DFT results

formula, symmetry, case, method, remark, result, measured
barium copper selenide BaCu2Se2, "I4/mmm, No. 139", ε_biax = -1% in the (001) plane, r2SCAN+SOC, -, directionally averaged hole effective mass (harmonic mean) 0.337 m₀, -
ordered Ga0.5Al0.5N, "R-3m, No. 166", using the InAlN2 cell parameters, LDA, -, directionally averaged hole effective mass (harmonic mean) 0.870 m₀, -
zinc-blende CdS, F-43m, at 6 GPa, LDA, -, directionally averaged hole effective mass (harmonic mean) 0.262 m₀, CdS (P63mc) at ambient pressure: hole mass = 0.8 m_e (300 K)
AlBAs2, "P3m1, No. 156", -, PBE, doubtful: the gap is so narrow that the bands may be inverted, directionally averaged hole effective mass (harmonic mean) 0.216 m₀, -
Ca3NSb, "Pm-3m, No. 221", uniaxially strained by +0.8% along [001], PBEsol, -, directionally averaged hole effective mass (harmonic mean) 0.144 m₀; isotropic shear modulus μ (Hill approximation) 52.70 GPa; Young's modulus E in the Hill approximation 122.8 GPa; strain energy per atom 0.543 meV/atom; uniaxial stress (tension positive) 0.980 GPa, -
calcium magnesium sulfide CaMg3S4, "Pm-3m, No. 221", -, PBEsol, -, directionally averaged hole effective mass (harmonic mean) 0.453 m₀; highest Γ-point phonon frequency of the simulation cell 359.0 cm-1; CaS–MgS mixing energy (Fm-3m endmembers as reference) 59.58 meV/atom, -
B2NP, "P3m1, No. 156", -, PBEsol, -, directionally averaged hole effective mass (harmonic mean) 0.325 m₀, -
rutile SnO2, P42/mnm, at 4 GPa, revPBE+D3, -, directionally averaged hole effective mass (harmonic mean) 1.503 m₀, -
ordered Cs0.25Na0.75Cl, "Pm-3m, No. 221", -, LDA, doubtful, directionally averaged hole effective mass (harmonic mean) 0.803 m₀, -
wurtzite AlN, -, -, r2SCAN+D3(BJ), -, directionally averaged hole effective mass (harmonic mean) 0.699 m₀, -
Sn3SiO8, Immm, -, SCAN, -, directionally averaged hole effective mass (harmonic mean) 1.402 m₀; SnO2–SiO2 mixing energy (P42/mnm endmembers as reference) 96.72 meV/atom, -
ordered Sn0.5Si0.5O2, "I-4, No. 82", -, LDA, doubtful, directionally averaged hole effective mass (harmonic mean) 3.920 m₀, -
beryllium zinc sulfide BeZnS2, "P-4m2, No. 115", uniaxially strained by +0.5% along [100], PBE, -, directionally averaged hole effective mass (harmonic mean) 0.451 m₀; strain energy per atom 0.146 meV/atom; uniaxial stress (tension positive) 0.596 GPa, -
ZnAl2Se4, I-4, -, rev-vdW-DF2, doubtful, directionally averaged hole effective mass (harmonic mean) 0.421 m₀, -
ordered Ge0.25Si0.75, "P3m1, No. 156", ε_biax = -1.6% in the (0001) plane, r²SCAN, -, directionally averaged hole effective mass (harmonic mean) 0.224 m₀; strain energy per atom 8.042 meV/atom; avg. in-plane stress (+ = tension) -3.931 GPa, -
rock-salt BaS, "Fm-3m, No. 225", ε_biax = +2% in the (001) plane, GLLB-SC, -, directionally averaged hole effective mass (harmonic mean) 0.660 m₀, -
strontium magnesium nitride SrMg2N2, "P-3m1, No. 164", "ε_biax = +1.6% in the (0001) plane, all other strains zero", r²SCAN, -, directionally averaged hole effective mass (harmonic mean) 0.530 m₀; strain energy per atom 5.374 meV/atom; avg. in-plane stress (+ = tension) 3.787 GPa, -
cubic perovskite KMgH3, -, -2.25% axial strain along [111] at fixed cross-section, mBJ, -, directionally averaged hole effective mass (harmonic mean) 1.112 m₀, -
tetragonal PbTiO3, P4mm, +2% biaxial strain in the (001) plane, PBEsol, -, directionally averaged hole effective mass (harmonic mean) 0.486 m₀; isotropic shear modulus μ (Hill approximation) 28.50 GPa; Young's modulus E in the Hill approximation 77.91 GPa; second-order elastic constant C11 234.9 GPa; second-order elastic constant C12 94.19 GPa, "unstrained PbTiO3 (P4mm): Young's modulus = 81 GPa (298 K), C11 = 235 GPa (single crystal, Brillouin scattering); unstrained PbTiO3 (perovskite, P4mm): C12 = 97 GPa (300 K, Brillouin scattering)"
hexagonal Li3Sb, "P63/mmc, No. 194", -, PBE, -, directionally averaged hole effective mass (harmonic mean) 0.432 m₀, -
zinc-blende InP, -, -, LDA, -, directionally averaged hole effective mass (harmonic mean) 0.114 m₀, "hole mass = 0.6 m_e (298 K, density-of-states)"
rock-salt NaCl, -, -, TASK, -, directionally averaged hole effective mass (harmonic mean) 1.802 m₀, -
zinc oxide ZnO, "F-43m, No. 216", "ε_biax = +2% in the (001) plane, all other strains zero", WC, -, directionally averaged hole effective mass (harmonic mean) 0.296 m₀; strain energy per atom 8.490 meV/atom; avg. in-plane stress (+ = tension) 5.618 GPa, "unstrained ZnO (wurtzite, P63mc): hole mass = 0.59 m_e"
CuAu-ordered GaAlAs2, P-4m2, "+1.6% uniaxial strain along [001], other dimensions held", r²SCAN, -, directionally averaged hole effective mass (harmonic mean) 0.183 m₀; strain energy per atom 1.924 meV/atom; uniaxial stress (tension positive) 1.783 GPa, -
cubic diamond (C), -, -, SCC-DFTB (tight binding), -, directionally averaged hole effective mass (harmonic mean) 0.438 m₀, "hole mass = 0.75 m_e (diamond, 298 K)"
zinc-blende GaAs, F-43m, +1.5% shear strain between [110] and [001], mBJ+SOC, -, directionally averaged hole effective mass (harmonic mean) 0.178 m₀, unstrained GaAs (F-43m): hole mass = 0.5 m_e (298 K)
cesium bismuth selenide CsBiSe2, "R-3m, No. 166", using the TlBiSe2 cell parameters, LDA, -, directionally averaged hole effective mass (harmonic mean) 0.510 m₀, -
zinc-blende AlAs, "F-43m, No. 216", -, TASK, -, directionally averaged hole effective mass (harmonic mean) 0.300 m₀, -
ordered Mg0.5Cd0.5Se, "R-3m, No. 166", using the MgZnSe2 cell parameters, GLLB-SC, doubtful, directionally averaged hole effective mass (harmonic mean) 0.643 m₀, -
B2PSb, "P-4m2, No. 115", under 6 GPa pressure, PBEsol, -, directionally averaged hole effective mass (harmonic mean) 0.238 m₀, -
vacancy-ordered double perovskite Cs2SnCl6, "Fm-3m, No. 225", ε_biax = +1% in the (001) plane, r²SCAN, doubtful, directionally averaged hole effective mass (harmonic mean) 1.902 m₀, -
zinc-blende BAs, -, +4.5% axial strain along [111] at fixed cross-section, GFN1-xTB (tight binding), -, directionally averaged hole effective mass (harmonic mean) 0.214 m₀; strain energy per atom 27.26 meV/atom; uniaxial stress (tension positive) 14.11 GPa, -